1. Mg2Zn3CdO6 (space group P1): DFT-PBEsol longitudinal sound speed in the polycrystalline material 5.899 km/s, transverse acoustic velocity v_T in polycrystalline form 2.671 km/s, Debye temperature from elastic constants 387.0 K
2. In2GaAlSb3As (space group P1): DFT-PBEsol longitudinal sound speed in the polycrystalline material 4.007 km/s, transverse acoustic velocity v_T in polycrystalline form 2.225 km/s, Debye temperature from elastic constants 237.8 K
3. Sr3La3P3TeSe2 (space group Cm): DFT-PBEsol longitudinal sound speed in the polycrystalline material 4.488 km/s, transverse acoustic velocity v_T in polycrystalline form 2.604 km/s, Debye temperature from elastic constants 279.1 K
4. BaSrCa2S8 (barium strontium calcium sulfide) (space group P2): DFT-PBEsol longitudinal sound speed in the polycrystalline material 4.623 km/s, transverse acoustic velocity v_T in polycrystalline form 2.332 km/s, Debye temperature from elastic constants 267.8 K
5. Ti2TaAl3 (space group Pmmm): DFT-PBEsol longitudinal sound speed in the polycrystalline material 6.175 km/s, transverse acoustic velocity v_T in polycrystalline form 3.511 km/s, Debye temperature from elastic constants 461.6 K
6. B20 CoSi: PET-OMAD-S (machine-learned potential) longitudinal sound speed in the polycrystalline material 7.506 km/s, transverse acoustic velocity v_T in polycrystalline form 4.181 km/s, Debye temperature from elastic constants 632.3 K; vs experimental value: Debye temperature 625 K (single crystal, from elastic constants, from measured low-temperature elastic constants)
7. CsRbS (space group F-43m): PET-MAD-S 1.6 (machine-learned potential) longitudinal sound speed in the polycrystalline material 2.728 km/s, transverse acoustic velocity v_T in polycrystalline form 1.369 km/s, Debye temperature from elastic constants 131.2 K
8. TiWPtAl3 intermetallic (space group Amm2): DFT-PBEsol longitudinal sound speed in the polycrystalline material 5.458 km/s, transverse acoustic velocity v_T in polycrystalline form 2.953 km/s, Debye temperature from elastic constants 398.8 K
9. Pd7Hg (space group Fm-3m): PET-MAD-S 1.6 (machine-learned potential) longitudinal sound speed in the polycrystalline material 4.127 km/s, transverse acoustic velocity v_T in polycrystalline form 1.833 km/s, Debye temperature from elastic constants 247.0 K
10. CsRbHfBr6 (space group I-4): DFT (r2SCAN) (remark: doubtful) longitudinal sound speed in the polycrystalline material 2.150 km/s, transverse acoustic velocity v_T in polycrystalline form 1.214 km/s, Debye temperature from elastic constants 122.2 K
11. KLi2SbSeS3 (space group Cm): DFT-PBEsol longitudinal sound speed in the polycrystalline material 3.793 km/s, transverse acoustic velocity v_T in polycrystalline form 2.102 km/s, Debye temperature from elastic constants 241.4 K
12. TaNbWMo (space group I4/mmm): DFT-PBEsol longitudinal sound speed in the polycrystalline material 5.137 km/s, transverse acoustic velocity v_T in polycrystalline form 2.546 km/s, Debye temperature from elastic constants 334.9 K